r²SCAN run on Ag₁₄AuGa (Amm2, No. 38) finished: EFG Vzz (Au) = -4.84 ×10²¹ V/m², EFG asymmetry (Au) = 0.98, absolute value of eQV_zz/h at the gold nucleus = 64.1 MHz, max. NQR freq. (Au) = 36.8 MHz
r2SCAN+rVV10 run on K₃NpSb₃Se₈ (R3̄m, No. 166) finished: K 3p orbital occupancy per atom = 6.0, occupied K 3p band center relative to the valence band maximum = -13.96 eV, Np 6d orbital occupancy per atom = 2.3, Np 5f orbital occupancy per atom = 3.9, occupied Np 5f band center relative to the valence band maximum = -0.99 eV, Sb 5s orbital occupancy per atom = 2.0
r2SCAN + spin-orbit coupling run on Fe6Pd5Au (Immm) finished: orbital moment per Au atom (M ∥ a) = 0.052 Bohr magnetons
r2SCAN+rVV10 with HSE06 band edges run on V2O5 (Cmcm), interstitial H (remark: further charges may be stable) finished: lower bound on the Huang–Rhys factor S for hole capture in charge state 0 = 6.1
r2SCAN with HSE06 band edges run on RbSn2(PO4)3 (R-3), interstitial Rb, in the growth that favours it most finished: formation energy at the VBM for charge state +1 = -1.19 eV
r2SCAN + spin-orbit coupling run on CsCr(SeO₄)₂ (P3̄, No. 147) finished: magnetic anisotropy constant K = 0.025 MJ/m³
HSE06 + spin-orbit coupling run on cubic lithium cesium molybdate, n-type carriers finished: Seebeck coefficient α for a doping density of 1e+18/cm³ at 300 K = -702 μV/K, Seebeck coefficient α for a doping density of 1e+19/cm³ at 300 K = -503 μV/K, Seebeck coefficient α for a doping density of 1e+20/cm³ at 300 K = -307 μV/K, Seebeck coefficient α for a doping density of 1e+21/cm³ at 300 K = -131 μV/K
r2SCAN+rVV10 with HSE06 band edges run on film of cubic PbTiO₃(110) on FeSe₂(101) finished: valence band offset Ev(PbTiO₃) − Ev(FeSe₂) = -1.85 eV, conduction band offset Ec(PbTiO₃) − Ec(FeSe₂) = -0.72 eV
r2SCAN with hybrid band edges run on NbO₁.₈₂N₀.₄₅ in contact with ML MoSe₂ (remark: a learned potential made the glass; this method failed its lab check) finished: conduction band offset Ec(Nb₁O₁.₈₂N₀.₄₅) − Ec(MoSe₂) = -0.234 eV
r²SCAN run on CaPd₄AuSn₂ (R3̄m, No. 166), 197Au Mössbauer resonance finished: gold quadrupole splitting Δ = -0.43 mm/s, EFG Vzz (Au) = -4.06 ×10²¹ V/m², EFG asymmetry (Au) = 0.00
r²SCAN run on MgMnPdPt (I4̄m2, No. 119) finished: EFG Vzz (Pt) = 12.2 ×10²¹ V/m², EFG asymmetry (Pt) = 0.00
r2SCAN + spin-orbit coupling run on Mg4FeRh5 (P4/mmm) finished: orbital moment of Fe for c-axis magnetisation = 0.057 Bohr magnetons, orbital moment per Fe atom (M ∥ a) = 0.058 Bohr magnetons
r2SCAN + spin-orbit coupling run on LaNi₂Pt₃ (P6/mmm, No. 191) finished: magnetic anisotropy constant K = -1.34 MJ/m³, magnetic anisotropy energy (MAE) = -0.42 meV per magnetic atom
r2SCAN + spin-orbit coupling run on Zr₆Co₁₆Al₇ (Fm3̄m, No. 225) finished: magnetic anisotropy constant K = -0.21 MJ/m³, magnetic anisotropy energy (MAE) = -0.032 meV per magnetic atom
r2SCAN+rVV10 run on AuIrTe₂ (R3̄m, No. 166), 197Au Mössbauer resonance finished: gold quadrupole splitting Δ = -4.72 mm/s, EFG Vzz (Au) = -44.5 ×10²¹ V/m², EFG asymmetry (Au) = 0.00
r²SCAN run on Pd₃AuZn₄ (P4/mmm, No. 123) finished: EFG Vzz (Au) = 8.56 ×10²¹ V/m², EFG asymmetry (Au) = 0.00, absolute value of eQV_zz/h at the gold nucleus = 113 MHz, max. NQR freq. (Au) = 56.6 MHz
r²SCAN run on Sc₆Sn₂Sb (P6̄2m, No. 189) finished: stiffness constant D in the magnon dispersion E = Dq² = 420 meV Å², exchange stiffness = 4.5 pJ/m
r2SCAN + spin-orbit coupling run on Cr₃SeBr₇ (P3m1, No. 156) finished: orbital moment of Se for c-axis magnetisation = 0.009 Bohr magnetons, orbital moment per Se atom (M ∥ a) = 0.011 Bohr magnetons
r²SCAN run on ThRuHg (Cmcm) finished: EFG Vzz (Th) = -23.1 ×10²¹ V/m², EFG asymmetry (Th) = 0.40, absolute value of eQV_zz/h at the thorium nucleus = 1739 MHz, max. NQR freq. (Th) = 507 MHz
r²SCAN run on Cu3GeO2(PO4)2 (P21/m), at 600 K finished: frequency ω at which the normalized cumulative κL of 100 nm grains reaches 50% = 69 cm-1, frequency ω at which the normalized cumulative κL of 100 nm grains reaches 90% = 261 cm-1
r2SCAN+rVV10 run on La2AuSe (Cmcm), 197Au Mössbauer spectrum finished: gold quadrupole splitting Δ = -3.51 mm/s, EFG Vzz (Au) = -30.3 ×10²¹ V/m², EFG asymmetry (Au) = 0.75
r2SCAN+rVV10 with HSE06 band edges run on Ge₃F₈ (P2₁/c, No. 14), point defect Cl_F, site 4e at 0.02 0.56 0.36, in the growth that favours it most finished: formation energy at the VBM for charge state +1 = -0.42 eV
r2SCAN+rVV10 with HSE06 band edges run on film of Ba₂NF(0001) on Sb₂TeSe₂(0001) (remark: this method missed its lab check) finished: valence band offset Ev(Ba₂NF) − Ev(Sb₂TeSe₂) = 0.30 eV
r²SCAN run on Mo₂IrPt (Pmmm, No. 47) finished: absolute value of eQV_zz/h at the iridium nucleus = 155 MHz, max. NQR freq. (Ir) = 81.5 MHz, EFG Vzz (Pt) = 7.19 ×10²¹ V/m², EFG asymmetry (Pt) = 0.97
r²SCAN run on Pd₁₂PtIn₃ (P4/mmm, No. 123) finished: EFG Vzz (Pt) = -7.70 ×10²¹ V/m², EFG asymmetry (Pt) = 0.00
r2SCAN + spin-orbit coupling run on CuCrZrSe₄ (Imma, No. 74) finished: magnetic anisotropy constant K = 0.011 MJ/m³, magnetic anisotropy energy (MAE) = 0.010 meV per magnetic atom
r2SCAN + spin-orbit coupling run on MnPd₁₅Sn₄ (P4/mmm, No. 123) finished: magnetic anisotropy constant K = -0.014 MJ/m³, magnetic anisotropy energy (MAE) = -0.028 meV per magnetic atom
r²SCAN run on LaAuAl4Si2 (R-3m), 197Au Mössbauer spectrum finished: gold quadrupole splitting Δ = 0.68 mm/s, EFG Vzz (Au) = 6.38 ×10²¹ V/m², EFG asymmetry (Au) = 0.00
HSE06 + spin-orbit coupling run on LaBiO4 (C2/c), holes finished: Seebeck coefficient α for a doping density of 1e+18/cm³ at 900 K = 883 μV/K, Seebeck coefficient α for a doping density of 1e+19/cm³ at 900 K = 685 μV/K, Seebeck coefficient α for a doping density of 1e+20/cm³ at 900 K = 487 μV/K, Seebeck coefficient α for a doping density of 1e+21/cm³ at 900 K = 291 μV/K
r²SCAN run on IrPd₂Pt (P4mm, No. 99) finished: EFG Vzz (Ir) = 0.77 ×10²¹ V/m², EFG asymmetry (Ir) = 0.00, absolute value of eQV_zz/h at the iridium nucleus = 15.3 MHz, max. NQR freq. (Ir) = 7.64 MHz, EFG Vzz (Pt) = -0.57 ×10²¹ V/m², EFG asymmetry (Pt) = 0.00
r2SCAN0 run on BiMnO3 (C2/c) finished: computed Eg = 3.08 eV; vs experiment: band gap 0.9 eV (monoclinic distorted perovskite, powder, soft X-ray emission and absorption)
r²SCAN run on Mn₂PtAl (I4̄m2, No. 119) finished: EFG Vzz (Pt) = 6.11 ×10²¹ V/m², EFG asymmetry (Pt) = 0.64